* kagome iron monostannide in P6/mmm, hexagonal: phonons alone in PBEsol, with the spins held in order, at 300 K mean free path of conduction electrons at room temperature limited by lattice vibrations alone 5.3 nm, phonon contribution to the electrical resistivity at room temperature 29.67 μΩ cm; vs experimental value: resistivity 75 μΩ cm (single crystal, along c, 295 K, low end of the abstract's range over current directions)